Pd3InSn2Sb6 (space group R-3)
functional: BEEF-vdW
volume: 26.1 Å³ per atom

MgHgMn2Te4 (space group R3m)
functional: MACE-MPA-0 (machine-learned potential)
remark: not the ground state
volume: 34.4 Å³ per atom

NbNi3 (space group R-3m)
functional: SevenNet-0 (machine-learned potential)
volume: 12.3 Å³ per atom
experimental value: NbNi3 (Pmmn): volume 12.44 Å³/atom (diffraction)

Pb3CdSe4 (space group Amm2), external pressure of 3 GPa
functional: GFN1-xTB (tight binding)
volume: 24.3 Å³ per atom